We ran r2SCAN meta-GGA on chalcopyrite CuBSe2 (I-42d) and found that its lowest formation energy of an AB + BA antisite defect pair is 2.21 eV.
We ran RPA, on RPBE's structures on the (0001) surface of TmNb2B6 (P6/mmm) (sites: 2) and found that its CO adsorption energy (RPA) is -0.94 eV.
We ran r2SCANh on orthorhombic Al27As18Cu9SSe17 (Pmm2, no. 25) and found that its computed E_gap with SO coupling is 1.98 eV, its ρ is 4.20 g/cm3 and its formation energy with respect to competing phases is 13 meV/atom.
We ran r2SCAN meta-GGA on a (103)-oriented tetragonal BaCu9Si4 surface (I4/mcm, no. 140) and found that its E_surf is 1.36 J/m^2.
We ran r2SCAN+rVV10 on monoclinic LaSc3Se6 (P2_1/m, no. 11) and found that its net spin moment is 0.00 μB per atom.
When orthorhombic BiS2Sc4 (Pnma, no. 62) is calculated with r2SCAN+rVV10, with faces that a learned potential relaxed and DFT didn't, the formation energy of a 5 nm nanoparticle from MLIP-relaxed slabs (no DFT relaxation) is -1.306 eV atom⁻¹.
When a neutral In vacancy (VIn) in rhombohedral InScTe2 (R-3m, no. 166) (at the In-rich extreme) is calculated with r2SCAN+rVV10, the energy of formation is -0.22 eV.
When CuBe (Pm-3m) is calculated with r2SCAN meta-GGA, the mean atomic volume is 9.6 Å^3/atom. In the lab, it shows a volume of 9.82 Å³/atom (diffraction).
When a neutral Cu vacancy (VCu) in rhombohedral AsCuGeTe (R3m, no. 160) is calculated with r2SCAN+rVV10, the vacancy-induced change in total magnetic moment is 0.00 Bohr magnetons.
We ran r2SCAN+rVV10, against HSE06's band edges on Ge replacing As (GeAs) in tetragonal ordered Mg0.5Cd0.5SnAs2 (I-4, no. 82) and found that its energy of the defect's acceptor level (E_VBM = 0) is 0.26 eV and its depth of the defect's deepest level from the nearer band edge is 0.26 eV.
We ran r2SCAN meta-GGA on triclinic B2O5SrZn (P-1, no. 2) and found that its mean atomic volume is 11.7 Å^3/atom.
When a (11-1)-oriented monoclinic CuLaSTe surface (P2_1/c, no. 14) is calculated with r2SCAN+rVV10, the E_surf is 0.67 J/m^2.
We ran r2SCAN meta-GGA on the (0001) surface of La3BiO6 (R-3) and found that its E_surf is 0.64 J/m^2.
When rhombohedral Bi6O12Te (R-3, no. 148) is calculated with r2SCAN+rVV10, the formation energy is -1.34 eV atom⁻¹.
When cubic N16Pa15Pr (Im-3m, no. 229) is calculated with DFT (PBEsol), the ρ is 13.39 g/cm3, the formation energy with respect to competing phases is 13 meV/atom and the DOS at EF is 0.61 per eV per atom.
We ran r2SCAN+rVV10 on monoclinic ordered Si2Te0.5S0.5 (P2_1/m, no. 11) (nonmagnetic calculation) and found that its mean atomic volume is 23.4 Å^3/atom.